Calculated properties

formula & space group & case & method & remark & result & measured \\
\hline
B$_3$Sb$_2$As & P3m1, No. 156 & C$_{Sb}$ (site 1 of 2), 25% C & DFT-PBEsol & - & calculated gap between filled and empty levels 0.000 eV & - \\
Mg$_3$BN$_3$ & P6$_3$/m, No. 176 & (0001) surface plane, 6.7 Å film & DFT-PBEsol & - & electron affinity 2.95 eV & - \\
In$_2$GaAl$_3$P$_6$ & C2, No. 5 & neutral Va$_{P}$ (next to 2 Al and 2 In), 36-atom cell & DFT-r2SCAN & doubtful: the moment doesn't fit the electron count, so bands are partly filled on this k-mesh & net spin moment of the cell 0.833 μB; largest spin moment on one atom 0.095 μB & - \\
CoRu$_5$Ni$_2$Cu$_6$ & Amm2, No. 38 & - & SevenNet-0 (machine-learned potential) & - & volume 12.7 Å³/atom & - \\
BaZn$_2$Bi$_2$ & I4/mmm, No. 139 & (100) surface plane, 10.0 Å film & DFT-PBEsol & - & density of states within about 0.2 eV of the Fermi level 0.231 states/eV per atom & - \\
ordered Ge$_{0.75}$Si$_{0.25}$ & Pmm2, No. 25 & P$_{Ge}$ (next to 4 Ge), 1 in 24 & DFT-r2SCAN & - & lattice constant a 3.951 Å; lattice constant b 6.516 Å; lattice constant c 6.827 Å; mean distance from the doped site to its 4 nearest neighbours 2.413 Å; change in volume per atom -0.311 % & - \\
CdSn$_5$O$_6$ & P1, No. 1 & Al$_{Sn}$ (site 3 of 5), 1 in 15 & r2SCAN+D3(BJ) & - & calculated widest gap near the Fermi level 0.580 eV; calculated gap between filled and empty levels 0.000 eV & - \\
Ca$_2$ZnGa$_7$ & P$\bar{4}$m2, No. 115 & neutral Va$_{Ca}$, 30-atom cell & r2SCAN+SOC & - & density of states within about 0.4 eV of the Fermi level 0.261 states/eV per atom & - \\
LiLa$_2$FeO$_6$ & R$\bar{3}$, No. 148 & - & HLE16 & not the ground state & calculated widest gap near the Fermi level 0.969 eV; calculated gap between filled and empty levels 0.969 eV & - \\
HfZr$_3$SiN$_2$ & C2, No. 5 & - & DFT-PBEsol & - & volume 16.0 Å³/atom & - \\
MgO$_2$ & Pa$\bar{3}$, No. 205 & Si$_{Mg}$, 1 in 8 & SCAN+rVV10 & - & calculated widest gap near the Fermi level 2.412 eV; calculated gap between filled and empty levels 2.412 eV & MgO2 (Pa-3): optical gap 4.41 eV (nanostructure, UV-Vis absorption) \\
Mn$_4$GeS$_8$ & F$\bar{4}$3m, No. 216 & (001) surface plane, 9.3 Å film & r2SCAN+rVV10 & - & work function 5.24 eV & - \\
Ba4BiSe2 & I41/amd & Zr substituting for Ba, 1 in 16 & DFT-r2SCAN & - & lattice constant c 10.37 Å; mean distance from the doped site to its 6 nearest neighbours 3.156 Å; change in volume per atom -2.943 % & - \\
La$_5$Ir$_2$Sn & Fmmm, No. 69 & Al$_{Sn}$, 1 in 4 & MGGAC & - & density of states within about 0.4 eV of the Fermi level 0.943 states/eV per atom & - \\
NaCl-type SnTe & - & Ru$_{Sn}$, 1 in 16 & r2SCAN+rVV10 & - & substitution energy 1.88 eV & - \\
Cs$_5$F$_4$Cl & C2/m, No. 12 & (100) surface plane, 12.5 Å film & DFT-PBEsol & - & surface energy 0.18 J/m2 & - \\
CoIn & P6/mmm, No. 191 & (10$\bar{1}$1) surface plane, 10.4 Å film & DFT-r2SCAN & - & work function 4.04 eV & - \\
half-Heusler HfRhAs & - & (110) surface plane, 8.5 Å film & DFT (LDA) & - & calculated band gap 0.00 eV & - \\
Cu$_2$ZnSnS$_4$ & I$\bar{4}$, No. 82 & Hf$_{Cu}$ (site 1 of 2), 1 in 8 & DFT-HSE06 & - & calculated widest gap near the Fermi level 0.713 eV; calculated gap between filled and empty levels 0.000 eV & - \\
Ca$_2$YGa$_6$ & P6/mmm, No. 191 & (10$\bar{1}$0) surface plane, 12.7 Å film & DFT (LDA) & doubtful & density of states within about 0.2 eV of the Fermi level 0.538 states/eV per atom & - \\
W2MoVO8 & Cmm2 & (010) surface, 10.2 Å film & DFT-r2SCAN & - & work function 5.46 eV & - \\
Ta$_4$ZnGaC$_2$ & P$\bar{6}$m2, No. 187 & Sn$_{Ga}$, 1 in 4 & DFT (LDA) & - & density of states within about 0.4 eV of the Fermi level 0.392 states/eV per atom & - \\
TaTi$_5$In$_2$ & I4/mmm, No. 139 & - & optB88-vdW & - & density of states within about 0.4 eV of the Fermi level 1.328 states/eV per atom & - \\
Mg2Au4AgAl & R-3m & - & PET-MAD-S 1.6 (machine-learned potential) & - & shear modulus (Hill average) 23.62 GPa; Young's modulus (Hill average) 65.66 GPa; elastic constant C11 153.6 GPa; elastic constant C12 85.65 GPa; elastic constant C13 61.69 GPa; elastic constant C33 170.0 GPa & - \\
TiRu$_3$Al$_2$ & P$\bar{3}$m1, No. 164 & (11$\bar{2}$0) surface plane, 8.5 Å film & DFT-r2SCAN & - & mean distance to the nearest neighbour 2.568 Å; distance between the film's outermost nuclei 6.380 Å; shortest distance between two atoms 2.534 Å & - \\
Ti$_3$Cu$_2$Al$_4$ & C2/m, No. 12 & - & DFT-r2SCAN & - & density of states within about 0.2 eV of the Fermi level 0.550 states/eV per atom & - \\
InB$_3$N$_4$ & P3m1, No. 156 & neutral Va$_{B}$ (site 2 of 3), 32-atom cell, from the pure elements & DFT-PBEsol & - & formation energy 6.16 eV & - \\
Sr4Mg3Al & P4/mmm & neutral Mg vacancy (14-fold site), 32-atom cell, from the pure elements & DFT-HSE06 & doubtful: it includes the strain energy of another functional's geometry & formation energy 0.58 eV & - \\
SrPtZn & P$\bar{6}$m2, No. 187 & In$_{Zn}$, 1 in 8 & DFT-HSE06 & - & density of states within about 0.4 eV of the Fermi level 0.362 states/eV per atom & - \\
MgZnO2 & C222 & Al substituting for Zn (site 2 of 2), 1 in 12 & DFT-HSE06 & - & calculated widest gap near the Fermi level 3.499 eV; calculated gap between filled and empty levels 0.000 eV & Mg0.5Zn0.5O (alloy): band gap 4.5 eV (film) \\
Cs$_2$Ni$_3$S$_4$ & Fmmm, No. 69 & neutral Va$_{S}$, 36-atom cell, from the pure elements & DFT-HSE06 & - & formation energy 3.06 eV & - \\
alpha-WO$_3$ & P4/ncc, No. 130 & Ce$_{W}$, 25% Ce & B3LYP & doubtful & net spin moment of the cell 2 μB & - \\